Calculated properties

CaAl₂HfO₆ in P4/mmm, #123 by DFT (LDA) -> atomic volume 9.4 Å^3/atom
HfTi₃O₈ in Cmmm, #65, ε_biax = -0.5% in the (001) plane by GFN1-xTB (tight binding) -> atomic volume 9.6 Å^3/atom
CoNi₃Si₈ in Cmmm, #65, ε_biax = -0.5% in the (001) plane by GFN1-xTB (tight binding) -> atomic volume 14.5 Å^3/atom
PtSi in F-43m, at 12 GPa by DFT (r2SCAN) -> atomic volume 18.1 Å^3/atom [experiment: PtSi (Pnma) at ambient pressure: volume 14.79 Å³/atom (diffraction)]
silver tantalate in R3̄c, #167 by MACE-MPA-0 (machine-learned potential) -> atomic volume 12.5 Å^3/atom [experiment: AgTaO3 (R3c): volume 12.10 Å³/atom (diffraction)]
Zr₆VTe₂ in P6̄2m, #189 by DFT (LDA) -> atomic volume 20.5 Å^3/atom
KCuBrI in R3m, at 1.5 GPa by DFT (PBEsol) -> atomic volume 27.0 Å^3/atom
delafossite PdCrO₂ by DFT (LDA) (remark: not the ground state) -> atomic volume 10.7 Å^3/atom
delafossite PdCoO2 in R-3m, at 6 GPa by optB88-vdW -> atomic volume 10.3 Å^3/atom
lutetium disilicide in P6/mmm, #191 by MACE-MPA-0 (machine-learned potential) -> atomic volume 17.6 Å^3/atom [experiment: volume 16.31 Å³/atom (diffraction)]
Zn2SSe in P3m1 by DFT (PBEsol) -> atomic volume 20.8 Å^3/atom
4H-SiC in P63mc, started as P63mc (form 1) by rev-vdW-DF2 -> atomic volume 10.4 Å^3/atom [experiment: SiC (24-layer polytype, R3m): volume 10.37 Å³/atom (diffraction)]